- LiCrO2 (P4/mmm): harmonic phonons (r2SCAN+U, with PBE+U's Born charges) lowest optical phonon at Γ (negative if imaginary) by r2SCAN+U 307 cm⁻¹, highest phonon at Γ without the LO shift by r2SCAN+U 615 cm⁻¹, lowest phonon among the waves that double the cell (negative if imaginary) by r2SCAN+U 175 cm⁻¹, most imaginary phonon (negative, or 0 if there is none) by r2SCAN+U 0 cm⁻¹, top of the phonon spectrum by r2SCAN+U 833 cm⁻¹, mean phonon frequency by r2SCAN+U 417 cm⁻¹; vs experiment: LiCrO2 (R-3m): highest zone-centre phonon 589 cm⁻¹ (powder, Raman scattering at ambient conditions)